Pt2Co5Cu (Cmmm) by LDA → volume 11.5 Å³/atom
monoclinic Ba2SnTe3 (C2/c), ε_biax = +0.75% in the (001) plane by PBEsol → volume 39.5 Å³/atom
monoclinic Co4Ni3Cu (P2/m) by PBEsol → volume 10.5 Å³/atom
rhombohedral CdGeN2 (R-3m) by PBEsol → volume 16.0 Å³/atom
monoclinic Pd5Au (C2/m) by HSE06 → volume 15.4 Å³/atom
orthorhombic C3H3IO2 (Cmce), external pressure of 1 GPa by r2SCAN+rVV10 → volume 12.2 Å³/atom; vs experiment: C3H3IO2 (Cmce) at ambient pressure: volume 13.97 Å³/atom (213 K, diffraction)
tetragonal Sc5SiTe4 (I4/m), ε_biax = +4.5% in the (001) plane by r2SCAN → volume 26.5 Å³/atom
monoclinic Pb6Cd4Se4TeS5 (Pm) by r2SCAN → volume 25.9 Å³/atom
triclinic C52H46O4 (P-1), external pressure of 1 GPa by rVV10 → volume 8.6 Å³/atom; vs experiment: C52H46O4 (P-1) at ambient pressure: volume 9.51 Å³/atom (100 K, diffraction)
monoclinic Cs2SnF2Br4 (C2/m) by SevenNet-0+D3(BJ) (machine-learned potential) → volume 32.8 Å³/atom
orthorhombic Sc2IrAgAl4 (Amm2) by r2SCAN → volume 17.5 Å³/atom
Cd3LaZr2 (P4/mmm) by SevenNet-l3i5 (machine-learned potential) (remark: doubtful: it relaxed to a cell whose proportions differ from the given one's by over 8%) → volume 24.0 Å³/atom
L21 TiCu2Al by PET-OMat-S (machine-learned potential) → volume 13.6 Å³/atom; vs experiment: volume 13.66 Å³/atom (diffraction)
triclinic C4H5BrN2O (P-1), external pressure of 1 GPa by PET-MAD-S 1.6+D3(BJ) (machine-learned potential) → volume 9.9 Å³/atom; vs experiment: C4H5BrN2O (P-1) at ambient pressure: volume 11.53 Å³/atom (293 K, diffraction)
rhombohedral BaLa2Ir (R-3m), ε_biax = +0.5% in the (0001) plane by PBEsol → volume 38.7 Å³/atom
orpiment (As2S3) by rev-vdW-DF2 → volume 22.7 Å³/atom; vs experiment: volume 23.38 Å³/atom (diffraction)
orthorhombic PbSe2 (Pbcn) by rSCAN → volume 31.2 Å³/atom
tetragonal Ti2TaMo5 (I4/mmm) by r2SCAN → volume 15.9 Å³/atom
tetragonal GaMnIr2 (P4/mmm) by MACE-MPA-0 (machine-learned potential) → volume 14.1 Å³/atom
tetragonal SiO2 (I41/amd), ε_[100] = +1%, uniaxial by non-SCC DFTB (tight binding) → volume 19.1 Å³/atom; vs experiment: unstrained SiO2 (P3221): volume 12.54 Å³/atom (diffraction)
Ga5Al3N8 (Amm2) by PBEsol → volume 11.0 Å³/atom
rhombohedral YRhH6 (R-3m) by BLYP → volume 8.7 Å³/atom
trigonal CaAg2S2 (P-3m1), external pressure of 5 GPa by PBEsol → volume 18.7 Å³/atom
tetragonal NbF5 (P4/n), external pressure of 3 GPa by PET-OMAD-S+D3(BJ) (machine-learned potential) → volume 12.2 Å³/atom; vs experiment: NbF5 (C2/m) at ambient pressure: volume 14.72 Å³/atom (diffraction)
monoclinic InCu2SnBi (C2/m) by HSE06 → volume 22.1 Å³/atom
hexagonal Ta2Rh2GaAl (P-6m2) by optPBE-vdW → volume 15.5 Å³/atom
monoclinic Al2Te3 (C2/c) by PBEsol → volume 26.7 Å³/atom
tetragonal Al8Sn (I4/mmm) by r2SCAN → volume 17.2 Å³/atom
tetragonal Ru2PtNiN (P4/mmm), external pressure of 10 GPa by HSE06 → volume 11.6 Å³/atom
trigonal BaWPO6 (P312) by MACE-MPA-0 (machine-learned potential) → volume 14.4 Å³/atom
tetragonal TaSiC2 (P-4m2) by r2SCAN → volume 12.3 Å³/atom
BaSrTi2O6 (P4/mmm), +0.8% biaxial strain in the (001) plane by PBEsol → volume 12.3 Å³/atom